MnRuNiAl (space group F4̄3m, cubic), uniaxial [001] strain of +2.25%, laterally clamped
functional: DFT-r2SCAN
remark: without LO-TO splitting
highest optical phonon frequency at Γ: 313 cm⁻¹

Ba2TiTaO6 (space group P4/mmm)
functional: MACE-MPA-0 (machine-learned potential)
remark: without LO-TO splitting
highest optical phonon frequency at Γ: 556 cm⁻¹

half-Heusler ZrPtSn, uniaxial strain ε = -3% along [001]
functional: BEEF-vdW
remark: without LO-TO splitting
highest optical phonon frequency at Γ: 198 cm⁻¹

Ag₂CuSiTe₄ (space group I4̄2m, tetragonal), uniaxial strain ε = +1% along [001]
functional: PET-OMAD-S (machine-learned potential)
remark: without LO-TO splitting
highest optical phonon frequency at Γ: 325 cm⁻¹

ZrMn₂O₆ (space group P3̄1m, trigonal)
functional: DFT-PBEsol
remark: not the ground state; without LO-TO splitting
highest optical phonon frequency at Γ: 753 cm⁻¹

Y₂ZrN₃ (space group P3̄m1, trigonal), under 4 GPa pressure
functional: DFT-PBEsol
remark: without LO-TO splitting
highest optical phonon frequency at Γ: 521 cm⁻¹

Rb₂AgAuTe₂ (space group P6̄m2, hexagonal), in the unit cell of K₂AgAuTe₂
functional: optB88-vdW
remark: without LO-TO splitting
highest optical phonon frequency at Γ: 147 cm⁻¹

RbMgN3O6 (space group R3)
functional: DFT-r2SCAN
remark: without LO-TO splitting
highest optical phonon frequency at Γ: 1414 cm⁻¹

Ba₂AlGeP (space group P2₁/m, monoclinic)
functional: PET-OMAD-S (machine-learned potential)
remark: without LO-TO splitting
highest optical phonon frequency at Γ: 336 cm⁻¹

Y₃AuZn₂ (space group P4/mmm, tetragonal)
functional: DFT-HSE06
remark: without LO-TO splitting
highest optical phonon frequency at Γ: 157 cm⁻¹

W₂MoGeC₄ (space group P3m1, trigonal), in the unit cell of W₂MoSiC₄
functional: PET-OMat-S (machine-learned potential)
remark: without LO-TO splitting
highest optical phonon frequency at Γ: 726 cm⁻¹

CsAg2I3 (space group Immm)
functional: DFT-PBEsol
remark: without LO-TO splitting
highest optical phonon frequency at Γ: 127 cm⁻¹

CsCl-type cesium iodide
functional: DFT (LDA)
remark: without LO-TO splitting
highest optical phonon frequency at Γ: 68 cm⁻¹
experimental value: highest zone-centre phonon 63.71 cm⁻¹ (measured phonon dispersion)

In3Al2As5 (space group R3m), +3% uniaxial strain along [0001]
functional: MACE-MPA-0 (machine-learned potential)
remark: without LO-TO splitting
highest optical phonon frequency at Γ: 321 cm⁻¹

Ba2SrIn2 (space group P-3m1)
functional: MACE-MPA-0 (machine-learned potential)
remark: without LO-TO splitting
highest optical phonon frequency at Γ: 109 cm⁻¹

KTlI₂ (space group R3m, rhombohedral), uniaxial strain ε = +3% along [112̄0]
functional: PET-OMat-S (machine-learned potential)
remark: without LO-TO splitting
highest optical phonon frequency at Γ: 98 cm⁻¹

CaPd2Sn (space group R-3m), +3% uniaxial strain along [1-100]
functional: PET-OMat-S (machine-learned potential)
remark: without LO-TO splitting
highest optical phonon frequency at Γ: 215 cm⁻¹

La₂PtO₂ (space group I4/mmm, tetragonal)
functional: DFT-PBEsol
remark: without LO-TO splitting
highest optical phonon frequency at Γ: 465 cm⁻¹

RhCu5 (space group P4/mmm)
functional: SevenNet-l3i5 (machine-learned potential)
remark: without LO-TO splitting
highest optical phonon frequency at Γ: 261 cm⁻¹

NaBiS₂ (sodium bismuth sulfide) (space group R3̄m, rhombohedral)
functional: DFT-r2SCAN
remark: without LO-TO splitting
highest optical phonon frequency at Γ: 335 cm⁻¹

Cs2SnBrI3 (space group Immm)
functional: PET-OMat-S (machine-learned potential)
remark: without LO-TO splitting
highest optical phonon frequency at Γ: 84 cm⁻¹

Hf₃ZrS₅Te₃ (space group P3m1, trigonal)
functional: rVV10
remark: without LO-TO splitting
highest optical phonon frequency at Γ: 299 cm⁻¹

CaPN (space group P2₁/m, monoclinic), in the unit cell of CaAsN
functional: DFT-r2SCAN
remark: without LO-TO splitting
highest optical phonon frequency at Γ: 903 cm⁻¹

GaAl₂Sb₃ (space group Pmn2₁, orthorhombic)
functional: DFT-PBEsol
remark: without LO-TO splitting
highest optical phonon frequency at Γ: 327 cm⁻¹

Eu₂Fe₄AsP₃ (space group Amm2, orthorhombic)
functional: DFT-PBEsol
remark: without LO-TO splitting
highest optical phonon frequency at Γ: 423 cm⁻¹

ZrSnSSe₃ (space group Cm, monoclinic)
functional: PET-OMat-S+D3(BJ) (machine-learned potential)
remark: without LO-TO splitting
highest optical phonon frequency at Γ: 300 cm⁻¹

La₃In₂ (space group I4/mmm, tetragonal)
functional: DFT-PBEsol
remark: without LO-TO splitting
highest optical phonon frequency at Γ: 112 cm⁻¹

Ir₂Si (space group Fm3̄m, cubic)
functional: DFT-PBEsol
remark: without LO-TO splitting
highest optical phonon frequency at Γ: 390 cm⁻¹

RuPSe (space group P2₁/c, monoclinic), biaxially strained by +1.5% in the (001) plane
functional: PET-OMat-S (machine-learned potential)
remark: without LO-TO splitting
highest optical phonon frequency at Γ: 356 cm⁻¹

NiAs-type aluminum arsenide, uniaxial strain ε = -1% along [0001]
functional: DFT (LDA)
remark: without LO-TO splitting
highest optical phonon frequency at Γ: 411 cm⁻¹
experimental value: unstrained AlAs (zinc blende, F-43m): highest zone-centre phonon 363 cm⁻¹ (Raman)

CaPdSn (space group P4/nmm, tetragonal), in the unit cell of CaNiSn
functional: SevenNet-l3i5 (machine-learned potential)
remark: without LO-TO splitting
highest optical phonon frequency at Γ: 209 cm⁻¹

CuAgZnSiSTe₃ (space group P1, triclinic), biaxially strained by +1.6% in the (001) plane
functional: DFT-HSE06
remark: without LO-TO splitting
highest optical phonon frequency at Γ: 439 cm⁻¹